DFT (PBEsol) predicts that monoclinic Ge7Si3 (space group #8) has a unit-cell edge length a of 6.843 Å, a b of 19.77 Å and a lattice constant c of 3.954 Å.
DFT (PBE) gives Hf(Sc) (site 4 of 4) in monoclinic Sc7InN8 (space group #12) (site fraction 1/21) a unit-cell edge length a of 10.63 Å, a b of 3.213 Å, a lattice constant c of 11.12 Å, an avg. dopant–NN distance (6 neighbors) of 2.225 Å and a per-atom volume change ΔV/V_0 of 0.076 %.
PBE+D3(BJ) gives I substituting for Te (site 1 of 2) in WMo3Se6Te2 (space group P3m1) (1 in 6) a unit-cell edge length a of 3.329 Å, a lattice constant c of 26.03 Å, an avg. dopant–NN distance (3 neighbors) of 2.753 Å and a per-atom volume change ΔV/V_0 of -0.054 %.
DFT (PBE) predicts that Mg2SSe (space group R-3m) has a unit-cell edge length a of 3.793 Å and a lattice constant c of 18.59 Å.
r2SCAN meta-GGA predicts that trigonal BeZn2S2Se (space group #156) has a unit-cell edge length a of 3.756 Å, a lattice constant c of 9.270 Å, a crystallographic density D_x of 4.147 g cm⁻³, a mean NN distance of 2.271 Å and a shortest interatomic distance of 2.221 Å.
DFT (PBE) gives GeSi4 (space group Cm) a unit-cell edge length a of 12.94 Å, a b of 3.904 Å and a lattice constant c of 9.555 Å.
DFT (PBE) predicts that Cd(Al) (next to 6 Al and 6 Mg) in orthorhombic MgAl2 (space group #63) (site fraction 1/24) has a unit-cell edge length a of 4.143 Å, a b of 12.65 Å, a lattice constant c of 4.248 Å, an avg. dopant–NN distance (12 neighbors) of 3.020 Å and a per-atom volume change ΔV/V_0 of 1.025 %.
When Fe3Al2Si3 (P-1) is measured, a = 4.651, b = 6.326, c = 7.499 Å (X-ray diffraction, on the paper's own axes). DFT (PBEsol) gives triclinic Fe3Al2Si3 (space group #2) a unit-cell edge length a of 4.560 Å, a b of 6.268 Å, a lattice constant c of 7.389 Å, a crystallographic density D_x of 5.314 g cm⁻³, a mean NN distance of 2.286 Å and a shortest interatomic distance of 2.198 Å.